## tetragonal Cs2AuAsI6 (space group P4/mmm, No. 123)
r²SCAN results
mass per unit volume: 5.320 g/cm³
mean nearest-neighbour (NN) spacing: 3.109 Å
lattice parameter a: 5.743 Å
c: 12.29 Å
mean distance d_avg of the 6 nearest atoms from the As site: 2.873 Å

## orthorhombic ZrSi3O8 (space group Cmmm, No. 65)
PBEsol results
mass per unit volume: 4.617 g/cm³
mean nearest-neighbour (NN) spacing: 1.819 Å
lattice parameter a: 6.047 Å
b: 6.305 Å
c: 5.726 Å
mean distance d_avg of the 6 nearest atoms from the Zr site: 2.032 Å

## NbFeSb (space group F-43m)
PBE results
mass per unit volume: 8.518 g/cm³
mean nearest-neighbour (NN) spacing: 2.578 Å
lattice parameter a: 5.953 Å
mean distance d_avg of the 4 nearest atoms from the Nb site: 2.578 Å
experiment: a = 5.953 Å (polycrystal, X-ray diffraction)

## orthorhombic tantalum pentoxide (space group Cmmm, No. 65)
LDA results
mass per unit volume: 7.705 g/cm³
mean nearest-neighbour (NN) spacing: 1.927 Å
lattice parameter a: 3.822 Å
b: 12.95 Å
c: 3.849 Å
minimum distance from Ta to any other atom: 1.895 Å
experiment: Ta2O5 (phase not stated): density = 8.24 g/cm³

## tetragonal ZrSnS4 (space group P-4m2, No. 115)
PBEsol results
mass per unit volume: 4.458 g/cm³
mean nearest-neighbour (NN) spacing: 2.510 Å
lattice parameter a: 4.348 Å
c: 6.663 Å
mean distance d_avg of the 2 nearest atoms from the S site: 2.510 Å

## orthorhombic HfSnSe4 (space group Cmmm, No. 65)
PBEsol results
mass per unit volume: 6.460 g/cm³
mean nearest-neighbour (NN) spacing: 2.635 Å
lattice parameter a: 8.878 Å
b: 9.049 Å
c: 3.923 Å
mean distance d_avg of the 3 nearest atoms from the Se site: 2.664 Å

## Ga2NP (space group P3m1)
PBE results
mass per unit volume: 4.758 g/cm³
mean nearest-neighbour (NN) spacing: 2.105 Å
lattice parameter a: 3.561 Å
c: 23.44 Å
mean distance d_avg of the 4 nearest atoms from the P site: 2.298 Å

## tetragonal NbMoC (space group P4/nmm, No. 129)
r²SCAN results
mass per unit volume: 8.538 g/cm³
mean nearest-neighbour (NN) spacing: 2.112 Å
lattice parameter a: 3.194 Å
c: 7.657 Å
first-shell ⟨d⟩ at the Mo site: 2.092 Å

## wurtzite zinc sulfide
PBE results
mass per unit volume: 4.005 g/cm³
mean nearest-neighbour (NN) spacing: 2.357 Å
lattice parameter a: 3.846 Å
c: 6.307 Å
minimum distance from Zn to any other atom: 2.357 Å
experiment: density = 4.09 g/cm³ (wurtzite 2H, X-ray density), a = 3.811, c = 6.234 Å (wurtzite, 300 K)

## tetragonal Co3Ni3Cd2C2 (space group P4mm, No. 99)
PBE results
mass per unit volume: 8.811 g/cm³
mean nearest-neighbour (NN) spacing: 2.067 Å
lattice parameter a: 3.841 Å
c: 7.688 Å

## SiPb (space group I-4m2)
PBE results
mass per unit volume: 7.924 g/cm³
mean nearest-neighbour (NN) spacing: 2.907 Å
lattice parameter a: 5.598 Å
c: 3.147 Å
mean distance d_avg of the 6 nearest atoms from the Pb site: 2.987 Å

## cubic Hf5SiN8 (space group F-43m, No. 216)
PBE results
mass per unit volume: 9.809 g/cm³
mean nearest-neighbour (NN) spacing: 2.011 Å
lattice parameter a: 8.876 Å
first-shell ⟨d⟩ at the Hf site: 2.178 Å

## rutile tungsten dioxide (space group P4_2/mnm, No. 136)
PBEsol results
mass per unit volume: 10.85 g/cm³
mean nearest-neighbour (NN) spacing: 1.968 Å
lattice parameter a: 4.965 Å
c: 2.681 Å
mean distance d_avg of the 6 nearest atoms from the W site: 2.018 Å
experiment: WO2 (monoclinic, P21/c): density = 10.8 g/cm³ (298 K)

## rhombohedral HfV (space group R-3m, No. 166)
PBEsol results
mass per unit volume: 10.91 g/cm³
mean nearest-neighbour (NN) spacing: 2.868 Å
lattice parameter a: 2.958 Å
c: 13.82 Å
mean distance d_avg of the 12 nearest atoms from the Hf site: 2.913 Å

## cubic manganese diselenide (space group Pa-3, No. 205), (001) in-plane biaxial strain of +3%
PBEsol results
remark: not the ground state
mass per unit volume: 6.913 g/cm³
mean nearest-neighbour (NN) spacing: 2.406 Å
shortest bond length from Se to its first coordination sphere: 2.406 Å
maximum distance from Se to its first-shell neighbors: 2.610 Å
perpendicular strain ε_⊥ along the (001) normal: -0.915 %

## Cs4SnS4 (space group P-43m), +1.2% biaxial strain in the (001) plane
PBEsol results
mass per unit volume: 3.830 g/cm³
mean nearest-neighbour (NN) spacing: 2.893 Å
shortest bond length from Cs to its first coordination sphere: 3.489 Å
maximum distance from Cs to its first-shell neighbors: 3.690 Å
perpendicular strain ε_⊥ along the (001) normal: -0.749 %

## willemite-II silicon nitride, (110) in-plane biaxial strain of -1.5%
PBEsol results
mass per unit volume: 3.536 g/cm³
mean nearest-neighbour (NN) spacing: 1.732 Å
shortest bond length from Si to its first coordination sphere: 1.730 Å
maximum distance from Si to its first-shell neighbors: 1.745 Å
perpendicular strain ε_⊥ along the (110) normal: 0.859 %
experiment: unstrained Si3N4 (β, P63/m): density = 3200 kg/m³

## BiSe (space group Fm-3m)
PBE+D3(BJ) results
mass per unit volume: 8.522 g/cm³
mean nearest-neighbour (NN) spacing: 3.038 Å
lattice parameter a: 6.077 Å
minimum distance from Bi to any other atom: 3.038 Å
experiment: a = 5.99 Å (halite, 298 K); BiSe (hexagonal, P-3m1): density = 8.4 g/cm³

## CsMoF3 (space group Pm-3m)
PBEsol results
mass per unit volume: 5.413 g/cm³
mean nearest-neighbour (NN) spacing: 2.405 Å
lattice parameter a: 4.443 Å
mean distance d_avg of the 6 nearest atoms from the Mo site: 2.221 Å

## Ga2AlBSb4 (space group R3m)
PBEsol results
mass per unit volume: 5.297 g/cm³
mean nearest-neighbour (NN) spacing: 2.508 Å
lattice parameter a: 4.176 Å
c: 41.36 Å
first-shell ⟨d⟩ at the Sb site: 2.564 Å

## HfSeS (space group P3m1)
r²SCAN+D3(BJ) results
mass per unit volume: 6.712 g/cm³
mean nearest-neighbour (NN) spacing: 2.577 Å
lattice parameter a: 3.683 Å
mean distance d_avg of the 6 nearest atoms from the Hf site: 2.599 Å

## rhombohedral Al5PAs4 (space group R3m, No. 160)
r²SCAN results
mass per unit volume: 3.456 g/cm³
mean nearest-neighbour (NN) spacing: 2.429 Å
lattice parameter a: 3.985 Å
c: 48.80 Å
mean distance d_avg of the 4 nearest atoms from the Al site: 2.440 Å

## orthorhombic InNa3Se2 (space group Pmmm, No. 47)
r²SCAN results
mass per unit volume: 3.006 g/cm³
mean nearest-neighbour (NN) spacing: 2.774 Å
lattice parameter a: 4.130 Å
b: 5.424 Å
c: 8.427 Å
mean distance d_avg of the 6 nearest atoms from the Se site: 2.871 Å

## HgZn2PAs (space group P4mm)
PBE+D3(BJ) results
mass per unit volume: 6.968 g/cm³
mean nearest-neighbour (NN) spacing: 2.510 Å

## rhombohedral LaCo2Si (space group R-3m, No. 166)
PBEsol results
mass per unit volume: 7.011 g/cm³
mean nearest-neighbour (NN) spacing: 2.456 Å
lattice parameter a: 3.985 Å
c: 14.72 Å
mean distance d_avg of the 6 nearest atoms from the Co site: 2.376 Å

## rhombohedral Ga3ScO6 (space group R-3, No. 148), R-3 configuration, 50% heteroatomic pairs
r²SCAN results
mass per unit volume: 5.728 g/cm³
mean nearest-neighbour (NN) spacing: 1.944 Å
lattice parameter a: 5.067 Å
c: 27.39 Å

## gray tin (tin)
PBEsol results
remark: doubtful
mass per unit volume: 5.646 g/cm³
experiment: density = 5.75 g/cm³ (gray tin)

## trigonal lanthanum scandate (space group P3m1, No. 156)
PBE results
mass per unit volume: 5.524 g/cm³
mean nearest-neighbour (NN) spacing: 2.243 Å
lattice parameter a: 3.730 Å
c: 17.35 Å
first-shell ⟨d⟩ at the Sc site: 2.215 Å
experiment: LaScO3 (perovskite, Pnma): density = 5.786 g/cm³ (from unit-cell volume)

## GeSc2SeTe3 (space group R3m)
rev-vdW-DF2 results
mass per unit volume: 5.497 g/cm³
mean nearest-neighbour (NN) spacing: 2.809 Å
lattice parameter a: 3.984 Å
c: 41.15 Å
mean distance d_avg of the 6 nearest atoms from the Sc site: 2.836 Å

## La2GeMoN4 (space group P-6m2)
PBEsol results
mass per unit volume: 7.537 g/cm³
mean nearest-neighbour (NN) spacing: 2.325 Å
lattice parameter a: 3.284 Å
c: 11.85 Å
mean distance d_avg of the 6 nearest atoms from the Ge site: 2.436 Å

## cubic LaAlO3 (space group Pm-3m)
PBEsol results
mass per unit volume: 6.622 g/cm³
mean nearest-neighbour (NN) spacing: 2.042 Å
lattice parameter a: 3.771 Å
mean distance d_avg of the 12 nearest atoms from the La site: 2.667 Å
experiment: a = 3.791 Å (cubic perovskite); LaAlO3 (rhombohedral perovskite, R-3c): density = 6.51 g/cm³

## trigonal Pb4C3Ge (space group P3m1, No. 156)
rev-vdW-DF2 results
mass per unit volume: 8.864 g/cm³
mean nearest-neighbour (NN) spacing: 2.374 Å
lattice parameter a: 3.895 Å
c: 13.37 Å
first-shell ⟨d⟩ at the Pb site: 2.349 Å